Simulation summary

Crystal & Theory & V/N [Å³/atom] & experiment \\
\hline
cubic SnTe & r2SCAN & 32.3 & volume = 31.45 Å³/atom (diffraction) \\